[PET-OMat-S (machine-learned potential)] Ta2MnIr2NiZn2 (P-4m2): mean atomic volume = 14 Å³/atom
[HSEsol] LaSeH (No. 187), on the lattice of LuSeH: calculated direct band gap = 2.758 eV, median energy of optical excitations = 6.398 eV
[DFT (LDA)] Ga₂STe₂ (No. 44): E_form = -0.4 eV atom⁻¹
[DFT-PBEsol] SrPtPb (No. 198): density of electronic states g(E) within roughly 0.4 eV on either side of the Fermi level = 0.530 states/eV per atom
[DFT-PBEsol] Hf₆CN₂ (No. 162), -1.5% biaxial strain in the (10-10) plane: calculated electronic band gap = 0.0 eV
[PBE0] CaGdIrPt (No. 38): total magnetic moment per atom = 1.8 Bohr magnetons per atom
[DFT-HSE06] Zr₄Rh₄Sb₃As (No. 215) (remark: doubtful): conduction-band effective mass = 1.62 m_e
[PET-OMat-S (machine-learned potential)] FeIr₃ (No. 221), +1.6% uniaxial strain along [001]: total energy per atom referenced to zero strain = 2.977 meV/atom, stress along the uniaxial loading direction (positive for tension) = 4.319 GPa
[BEEF-vdW] MgLaPt (No. 12), at 2 GPa: density of electronic states g(E) within roughly 0.2 eV on either side of the Fermi level = 0.732 states/eV per atom
[DFT-PBEsol] Ca₂MnO₃ (No. 71): calculated electronic band gap = 1.5 eV
[DFT-r2SCAN] Pd₃S (No. 63), -1.5% uniaxial strain along [100]: lattice parameter along the a axis = 7.248 angstrom, b-axis length = 5.376 angstrom, c = 6.472 angstrom, theoretical density = 9.253 g/cm^3, mean nearest-neighbour (NN) spacing = 2.325 angstrom, min. S–1NN distance = 2.307 angstrom; vs measured: unstrained Pd3S (orthorhombic high-temperature phase, Ama2): density = 9.58 g/cm³ (quenched, direct density measurement)
[DFT-r2SCAN] LaAu₇O₁₂ (No. 204): mean atomic volume = 13 Å³/atom
[PET-OMat-S (machine-learned potential)] La₂CoSiGe (No. 8), -0.8% uniaxial strain along [100]: mean atomic volume = 23 Å³/atom
[HSE06+D3(BJ)] C26H10F4S4 (P21/c), at 1 GPa: lowest zone-center optical phonon frequency (negative if imaginary) = 22.88 cm⁻¹
[DFT-r2SCAN] Ti₄Co₂CuIn₄ (No. 10): theoretical density = 7.351 g/cm^3, mean nearest-neighbour (NN) spacing = 2.554 angstrom, lattice parameter along the a axis = 7.113 angstrom, b-axis length = 3.075 angstrom, c = 8.614 angstrom, β angle of the conventional unit cell = 94.08 degrees
[DFT-r2SCAN] BeCd₅Te₆ (No. 156): E_form = -0.5 eV atom⁻¹
[PET-OMat-S (machine-learned potential)] Ca₄MgIn₃ (No. 166): G_H = 18.30 GPa, modulus of elasticity (Hill average) = 46.05 GPa, elastic tensor component C11 = 68.90 GPa, elastic tensor component C12 = 18.07 GPa, elastic tensor component C13 = 8.24 GPa, elastic tensor component C33 = 79.01 GPa
[DFT-PBEsol] Cu2InAlO4 (P2/m), -1% biaxial strain in the (100) plane: conduction-band effective mass = 0.57 m_e
[DFT-PBEsol] Ba₃Ni₂O₆ (No. 139), -0.8% biaxial strain in the (100) plane: mean atomic volume = 14 Å³/atom
[PET-OMat-S (machine-learned potential)] GeSi₅ (No. 156): mean atomic volume = 21 Å³/atom
[SOGGA] Co4NiCu3 (R-3m), +1% biaxial strain in the (10-10) plane: calculated electronic band gap = 0.0 eV
[DFT-r2SCAN] Fe10SnGe (C2/m), on the lattice of Fe10SnPb: calculated electronic band gap = 0.0 eV
[MACE-MPA-0 (machine-learned potential)] InAl₃AsPSb₂ (No. 24): compression modulus = 61 GPa
[DFT-r2SCAN] Zn6SSe2Te3 (Pmm2): lowest zone-center optical phonon frequency (negative if imaginary) = 42.46 cm⁻¹, ⟨ε_∞⟩ = 7.058, mean long-wavelength refractive index = 2.657
[DFT-PBEsol] NiFe₃O₆ (No. 65), -3% uniaxial strain along [001] (remark: doubtful): mean atomic volume = 9 Å³/atom
[DFT-PBEsol] AgGaClBr₃ (No. 1): theoretical density = 4.013 g/cm^3, mean nearest-neighbour (NN) spacing = 2.337 angstrom, lattice parameter along the a axis = 5.914 angstrom, b-axis length = 6.003 angstrom, c = 6.717 angstrom, average distance from the Ag site to its 4 nearest neighbors = 2.630 angstrom
[MACE-MPA-0 (machine-learned potential)] ordered RhAl₀.₅In₀.₅ (No. 164): E_form = -0.7 eV atom⁻¹
[rSCAN] Ba₂LaNbO₆ (No. 12): calculated electronic band gap = 3.6 eV
[r2SCAN+D3(BJ)-ATM] C₁₂H₁₀Cl₂HgN₂O₄ (No. 2), at 0.5 GPa: mean atomic volume = 11 Å³/atom; vs measured: C12H10Cl2HgN2O4 (P-1) at ambient pressure: volume = 11.63 Å³/atom (298 K, diffraction)
[DFT-PBEsol] NaBeAs (P63/mmc), -1% biaxial strain in the (10-10) plane: lowest zone-center optical phonon frequency (negative if imaginary) = 68.89 cm⁻¹, ⟨ε_∞⟩ = 8.405, mean long-wavelength refractive index = 2.899
[DFT-r2SCAN] CaAg2Ga3 (P6/mmm), on the lattice of SrAg2Ga3: calculated electronic band gap = 0.0 eV
[mBEEF] V₂NbSe₄Te₂ (No. 187): density of electronic states g(E) within roughly 0.2 eV on either side of the Fermi level = 0.385 states/eV per atom, spin polarization P close to the Fermi level = 37.14 %, maximum site-projected spin moment = 1.400 μ_B